Calculated properties

Ba2Cu2ZnSe4 (barium copper zinc selenide) (Fddd) by r2SCAN+rVV10 → V/N 26.9 Å3/atom
C8N4S8 (P-1) by r2SCAN+D4 → V/N 18.3 Å3/atom
RuSi4P4 (P1) by r2SCAN → V/N 17.5 Å3/atom
intermetallic LiBa2Mg3 (R-3m) by r2SCAN → V/N 34.5 Å3/atom
EuBiO2I (Cmcm) by PBE → V/N 23.2 Å3/atom
NaMnTe2 (sodium manganese telluride) (P3121) by r2SCAN → V/N 28.1 Å3/atom
K2NaFeO2 (potassium sodium iron oxide) (P4/nmm) by r2SCAN → V/N 19.9 Å3/atom
Ca2HfTe4 (calcium hafnium telluride) (Cmmm) by r2SCAN+rVV10 → V/N 34.0 Å3/atom
CaYMoO4 (calcium yttrium molybdenum oxide) (P4122) by r2SCAN+U → V/N 14.6 Å3/atom
MgB2 (magnesium boride) (I41/amd) by r2SCAN → V/N 9.3 Å3/atom [observed: MgB2 (P6/mmm): volume = 9.68 Å³/atom (diffraction)]
LiScHfO4 (lithium scandium hafnium oxide) (P2/m) by HSE06 → V/N 12.4 Å3/atom
NaBiTeSe (P3m1), spin polarization neglected by r2SCAN+rVV10 → V/N 29.5 Å3/atom